G0W0+BSE predicts that GeTiO4 (Cc) (-2% biaxial strain in the (100) plane) (remark: doubtful: the step to a band edge, which was taken from another method's bands, may not hold here) has an energy of the lowest bright exciton of 5.288 eV.
LDA gives BS (P-3m1) a formation energy of -0.52 eV/atom.
r²SCAN predicts that Ni4GaAl3 (P4/mmm) has a resistivity at 300 K of 6.9 μΩ cm.
MACE-MPA-0 (machine-learned potential) predicts that Sc2Rh2Zn (Immm) (remark: without LO-TO splitting) has a highest zone-center phonon of 242 cm-1.
HISS predicts that CoB (Pnma) (-1.6% biaxial strain in the (001) plane) has an energy relative to the unstrained cell of 7.296 meV/atom and a mean in-plane stress, positive in tension of -10.28 GPa.
r²SCAN predicts that FeSc5Se6 (P-31m) (on the lattice of Sc5FeTe6) has a magnetic moment of 0.26 μB/atom.
r²SCAN predicts that perovskite ZnKF3 (Pm-3m) has a volume of 13.3 Å³/atom. In experiments on it, the volume is 13.29 Å³/atom (diffraction).
PET-MAD-S 1.6 (machine-learned potential) predicts that AlPt4Ti (Cmmm) (+3% biaxial strain in the (001) plane, other dimensions held) has an energy relative to the unstrained cell of 29.26 meV/atom and a mean in-plane stress, positive in tension of 9.446 GPa.
HISS gives monoclinic Cu2GeS3 (Cc) a calculated band gap of 2.02 eV. Experimentally, it has a band gap of 1.59 eV (exciton photoluminescence).
HSE gives GeSi2 (I-4m2) (-3% biaxial strain in the (001) plane, other dimensions held) a calculated smallest direct gap of 1.232 eV.
GGA-PBEsol predicts that TaCuAuAgTe4 (P222) has a volume of 28.6 Å³/atom.
LDA gives AlBiO2S (P4mm) a volume of 15.0 Å³/atom.
vdW-DF-cx predicts that ordered Sc0.5In0.5N (Pmma) (remark: doubtful: it includes the strain energy of another functional's geometry) has a formation energy of -1.13 eV/atom.
LAK gives CdK2BrCl3 (Cm) (remark: doubtful: it includes the strain energy of another functional's geometry) a formation energy of -1.91 eV/atom.
r²SCAN predicts that SrHSBr (P63mc) has a lowest optical phonon at the zone centre (negative if imaginary) of 26.58 cm⁻¹.
rev-vdW-DF2 gives AgKRbSb (Ama2) an energy of mixing from Rb2AgSb and K2AgSb in the Cmcm structure of 4.916 meV/atom.